Simulation summary

| Formula | Space group | System | experiment | Theory | Remark | Result |
|---|---|---|---|---|---|---|
| CuTa (11-20) surface | No. 166 | t_film = 8.4 Å | - | WC | - | work function 3.47 eV |
| CrTi2N3 | No. 12 | - | - | DFT-LDA | - | magnetization M 0.31 Bohr magnetons per atom |
| VTiO4 (010) surface | No. 65 | t_film = 13.2 Å | - | DFT (PBE) | - | work function 5.46 eV |
| Bi2La (110) surface | No. 64 | t_film = 4.6 Å | - | r2SCAN meta-GGA | - | work function 4.14 eV |
| Ge2SeS | - | nanosheet | - | DFT (PBEsol) | - | ionisation energy 4.82 eV |
| Si4N4SO | No. 8 | neutral vacancy on the nitrogen sublattice (V_N) (site 2 of 2), calculated in a cell of 30 atoms | - | DFT (PBE) | doubtful | total magnetic moment per cell 0.999 Bohr magnetons |
| CrCsS2 | No. 166 | sulfur-site bromine (Br_S), site fraction 1/14 | - | DFT (PBEsol) | doubtful: the moment doesn't fit the electron count, so bands are partly filled on this k-mesh | total magnetic moment per cell 21.55 Bohr magnetons; maximum local spin moment 2.800 Bohr magnetons |
| Pt | - | zinc substitutional (Zn_Pt), site fraction 1/27 | - | DFT (PBEsol) | - | density of electronic states g(E) within roughly 0.4 eV on either side of the Fermi level 1.334 states/eV per atom |
| MoSi2-type AlAu2 (001) surface | - | t_film = 8.7 Å | - | DFT (PBEsol) | - | surface energy σ 1.47 J/m^2 |
| Ga5AsSb4 | I-4m2 | - | - | DFT (PBE) | without LO-TO splitting | highest Γ-point phonon frequency 231 cm⁻¹ |
| Ga4In3P5As2 | No. 8 | - | - | HSE06@PBE | - | calculated largest eigenvalue gap in the neighborhood of the Fermi level 1.424 eV; calculated E_LUMO − E_HOMO 1.424 eV |
| GaScN2 (010) surface | No. 59 | t_film = 9.0 Å | - | DFT (PBE) | - | average nearest-neighbor distance ⟨dNN⟩ 2.152 Å; slab thickness d between the centres of the outermost atoms 6.690 Å; closest atom–atom distance 2.122 Å |
| Ca2Si | Fm-3m | - | Ca2Si (Pnma): formation enthalpy -168 kJ/mol (powder, 298 K, Knudsen effusion mass spectrometry and microbalance) | PET-OMAD-S (machine-learned potential) | - | formation energy per atom -0.47 eV atom⁻¹ |
| CuPt-ordered AlGaAs2 (11-20) surface | No. 160 | t_film = 6.0 Å | - | DFT (PBEsol) | - | EA 5.01 eV |
| RuMo | No. 221 | - | - | r2SCAN+D3(BJ)-ATM | - | density of electronic states g(E) within roughly 0.2 eV on either side of the Fermi level 1.156 states/eV per atom; Fermi velocity averaged over the Fermi surface 4.819 10⁵ m/s; electron spin polarization in an energy window around EF 29.87 %; maximum local spin moment 0.685 Bohr magnetons |
| Mo5Se7Te3 | No. 8 | nanosheet, N = 2 layers | - | PET-OMAD-S+D3(BJ) (machine-learned potential) | - | cleavage energy Ecl 0.91 J/m^2 |